LDA gives monoclinic Sn2SiGe3 in Cm a computed energy gap of 0.00 eV.
PBEsol gives orthorhombic ZrPbO3 in Amm2 (+3% biaxial strain in the (100) plane) a ΔE vs. the undeformed cell of 16.51 meV/atom and an average in-plane stress (tensile positive) of 5.459 GPa.
GFN1-xTB (tight binding) predicts that beta-Si3N4 in P63/m (+1.5% uniaxial strain along [0001]) has an electron effective mass m* of 1.34 m₀. Experimentally, Si3N4 (amorphous) has an electron mass of 0.5 m_e (film, approximate value).
SevenNet-0+D3(BJ) (machine-learned potential) predicts that HfZrSi2O8 in C222 has a formation energy from the elements of -2.91 eV atom⁻¹.
PBEsol gives monoclinic NiCoSb6 in C2/m (-2% biaxial strain in the (001) plane) an average DOS within approximately ±0.4 eV of the Fermi level of 0.389 states/eV per atom, a ΔE vs. the undeformed cell of 9.640 meV/atom and an average in-plane stress (tensile positive) of -3.459 GPa.
GFN1-xTB (tight binding) predicts that trigonal SnSi7C8 in P3m1 has an electron effective mass m* of 0.74 m₀.
PBE+U predicts that hexagonal FeBaO3 in P6_3/mmc has a magnetic moment of 0.77 μB/atom. Measurements on FeBaO3 (cubic perovskite, Pm-3m) find a saturation moment per atom of 0.7 μB (powder, in a saturating field, magnetisation).
PBE predicts that Sn2Pt2S7Se in Cm (-2% uniaxial strain along [010]) has a computed smallest valence-to-conduction band gap at the same k-point of 0.963 eV.
HSE06@PBE predicts that trigonal ZnCdSSe in P3m1 (-2.4% biaxial strain in the (0001) plane) has a computed energy gap of 1.99 eV. In the lab, Cd0.5Zn0.5S0.5Se0.5 (wurtzite, P63mc) shows a band gap of 2.45 eV (film, 300 K, optical transmission).
LDA predicts that hexagonal Ga2Er in P6/mmm (-0.5% biaxial strain in the (10-10) plane) has an average DOS within approximately ±0.2 eV of the Fermi level of 4.553 states/eV per atom, a Fermi-surface average of vF of 0.664 10⁵ m/s, a near-EF spin polarization of -89.43 % and a largest local spin magnetic moment μ_spin of 2.417 μ_B.
PBE+D3(BJ) gives hexagonal MoW3S8 in P-6m2 (-2.25% biaxial strain in the (0001) plane) a V/N of 16.8 Å3/atom.
vdW-DF-cx predicts that α-PbO2-type MgH2 (-2% biaxial strain in the (001) plane) has a computed energy gap of 3.48 eV.
MACE-MPA-0 (machine-learned potential) gives trigonal GaCu2AlO4 in P-3m1 a V/N of 10.9 Å3/atom.
PBE gives cubic Mn in Fm-3m (remark: doubtful: it includes the strain energy of another functional's geometry) a total energy with respect to the P4132 structure of 32.94 meV/atom.
MACE-MPA-0 (machine-learned potential) gives tetragonal Ta2HfO6 in I4/mmm a V/N of 10.6 Å3/atom.
rVV10 gives cubic Ga4Mn in Im-3m a magnetic moment of 0.00 μB/atom.
PBE predicts that vacancy-ordered double perovskite PtCs2Cl6 has a computed energy gap of 2.03 eV. Experiment gives it an optical gap of 2.16 eV (powder).
AM05 gives defect chalcopyrite Ga2ZnS4 (+2% biaxial strain in the (001) plane) a V/N of 21.2 Å3/atom.
PBEsol gives TaNbSb2O10 in Pm (+1.5% biaxial strain in the (100) plane) a V/N of 14.0 Å3/atom.
MACE-MPA-0 (machine-learned potential) gives cubic Al2YLaO6 in Fm-3m a formation energy from the elements of -3.40 eV atom⁻¹.
PBEsol gives trigonal GaInSb2 in P3m1 (+3.6% shear strain between [1-100] and [0001]) an average nearest-neighbour interatomic distance of 2.710 angstrom, a shortest center-to-vertex distance in the Ga coordination polyhedron of 2.662 angstrom and a maximum distance from Ga to its first-shell neighbors of 2.710 angstrom.
rigid-ion Morse (force field) predicts that trigonal Ti3SrBa2O9 in P3m1 (-1% uniaxial strain along [1-100]) (remark: doubtful) has a ΔE vs. the undeformed cell of 0.961 meV/atom and a uniaxial stress (+ tensile, − compressive) of -2.408 GPa.
PBEsol gives orthorhombic ZrGe2SiO8 in Cmmm (+0.8% biaxial strain in the (001) plane) a maximum distance from Ge to its first-shell neighbors of 1.932 angstrom and an out-of-plane strain normal to (001) of -0.474 %.
PBE gives Ca3NAs in Pm-3m a V/N of 21.7 Å3/atom. Measurements on Ca3NAs (Pnma) find a volume of 21.59 Å³/atom (diffraction).